r2SCAN+D4 gives Zn2Ga3AlO8 [R-3m] (biaxial ε∥ = +1.5%, (0001) plane) a relative permittivity εr (electronic contribution, averaged over directions) of 3.731, a static refractive index n(0) averaged over directions of 1.931 and an optical anisotropy Δn (ne − no) of -0.037.
TPSS gives Cs2LuAgBr6 [Fm-3m] (remark: doubtful: it includes the strain energy of another functional's geometry) a heat of formation of -1.7 eV/atom.
r2SCAN+rVV10 gives ZrW2S2Se4 [C2] a volume of 21 Å³/atom.
BEEF-vdW gives TiVW2 [Cmmm] a density of electronic states g(E) within roughly 0.2 eV on either side of the Fermi level of 1.250 states/eV per atom and an average Fermi velocity of 3.405 10⁵ m/s.
HSE06+BSE gives RbK2Cu3Cl6 [C2/m] a ground-state direct-exciton binding energy of 2.575 eV.
HSE12s predicts that CaZr2Ir2 [Fmmm] has a density of electronic states g(E) within roughly 0.4 eV on either side of the Fermi level of 0.561 states/eV per atom.
DFT-PBEsol predicts that Ac4N2Se2O [Cm] has a calculated band-gap energy of 1.4 eV.
DFT (r2SCAN) predicts that LaSc3 [P-6m2] has a length of lattice vector a of 3.437 Å, a lattice parameter c of 10.82 Å, a calculated density of 4.106 g/cm³ and a mean nearest-neighbour (NN) spacing of 3.258 Å.
HISS predicts that Ca2La4PdPt5 [I4/mmm] has a density of electronic states g(E) within roughly 0.4 eV on either side of the Fermi level of 0.425 states/eV per atom and an E_mix (ref. CaLa2Pd3 and CaLa2Pt3, both P4/mmm) of -3.735 meV atom⁻¹.
rVV10 predicts that 1T-zirconium disulfide (remark: doubtful) has a lattice contribution to the c-axis thermal conductivity at 300 K of 3.538 W/m-K. Measurements on ZrS2 (P-3m1) find a thermal conductivity of 2.22 W/(m K).
rVV10 predicts that BCl3 [P63/m] (at 1 GPa) has a volume of 23 Å³/atom. Experimentally, BCl3 (P63/m) at ambient pressure has a volume of 26.21 Å³/atom (diffraction).
DFT (r2SCAN) predicts that CaSnWO6 [P312] has an electron effective mass m* of 0.77 m₀.
DFT-PBEsol gives BaNi3 [R-3m] a c13 of 21.00 GPa, a c33 of 131.2 GPa, a c44 of 10.30 GPa and a νH of 0.314.
BLYP predicts that Ca2In3GaTe8 [Pm] (biaxial ε∥ = +2.4%, (010) plane) has an energy relative to the unstrained structure of 4.982 meV atom⁻¹ and a direction-averaged in-plane stress σip (positive for tension) of 0.825 GPa.
r2SCAN+D4 predicts that SrCaNCl [P63mc] (remark: without LO-TO splitting) has a highest phonon wavenumber at q = 0 (without LO–TO splitting) of 493 1/cm.
GFN1-xTB (tight binding) predicts that open-framework silicon (Si24) [Cmcm] (ε = +1.6% along [010], all other strain components zero) has a minimum optical phonon frequency ω_min at the Γ point (imaginary modes negative) of 48.94 1/cm.
evGW@r2SCAN gives Be2GeSiP4 [I-4] a calculated band-gap energy of 1.9 eV.
PET-OMAD-S (machine-learned potential) gives Ba2Ca2As2O [I4/mmm] a bulk modulus B0 of 46 GPa.
hybrid DFT (HSE06) gives Ag5Cu [Pmmm] a density of electronic states g(E) within roughly 0.2 eV on either side of the Fermi level of 0.206 states/eV per atom.
DFT (r2SCAN) predicts that In2CF2 [P-3m1] has a heat of formation of -1.0 eV/atom.
DFT (r2SCAN) gives CuSiP2 [P-4m2] a volume of 18 Å³/atom.
DFT-PBEsol gives KLiSe [P4/nmm] a bulk modulus B0 of 26 GPa.
DFT (r2SCAN) predicts that InGa3N4 [R3m] has a volume of 12 Å³/atom.
PET-OMat-S (machine-learned potential) predicts that Cs2ZnSnTe4 [I-42m] (remark: without LO-TO splitting) has a highest phonon wavenumber at q = 0 (without LO–TO splitting) of 191 1/cm.